Simulation summary

compound	space group	case	experiment	method	result
Zr2Ni7	C2/m	-	volume = 12.76 Å³/atom (diffraction)	DFT (r2SCAN)	atomic volume 13 Å^3/atom
iron orthotitanate (Fe2TiO4)	C2/c	-	-	r2SCAN+U	shear modulus of elasticity 49 GPa; Young's modulus E 134 GPa
KSbO3	R-3	-	-	DFT (r2SCAN)	shear modulus of elasticity 36.9 GPa; Young's modulus E 95.5 GPa
M'-yttrium tantalate	P2/c	-	YTaO4 (M' monoclinic, P2/c): density = 7.55 g/cm³ (lightly doped phosphor)	DFT (r2SCAN)	ρ 7.53 g/cm^3; formation energy with respect to competing phases -67 meV per atom; cohesion energy 7.47 eV/atom
Fe15Pd	Pm-3m	-	-	DFT (r2SCAN)	atomic volume 12 Å^3/atom
Y2IrCu	P2_1/m	-	-	DFT (r2SCAN)	ρ 8.39 g/cm^3; formation energy with respect to competing phases -10 meV per atom; cohesion energy 5.45 eV/atom; Fermi-level density of states 0.77 per eV per atom
quadruple perovskite NdCu3Fe4O12	-	-	-	r2SCAN+U	ΔH_f -1.6 eV/atom
Y3In5O12	Ia-3d	-	-	derived from DFT (r2SCAN)	r²SCAN bandgap before the G₀W₀ correction 2.50 eV
LiCu2PS4 (101)	I-42m	-	-	DFT (r2SCAN)	γ_surf 0.4 J/m2
ScPt2B	P6_222	-	-	DFT (r2SCAN)	atomic volume 15 Å^3/atom
CuCd2GaSe4	I-42m	-	-	DFT (r2SCAN)	compression modulus 59 GPa
PbSb2O6-type SrSb2O6	P-31m	(0001) surface	-	DFT (r2SCAN)	E_vac − E_VBM 5.0 eV